First-principles data

According to DFT (LDA), rocksalt indium nitride [No. 225] has a calculated energy band gap of 0.23 eV. Experimentally, InN (P63mc) has a band gap of 0.7 eV (photoluminescence).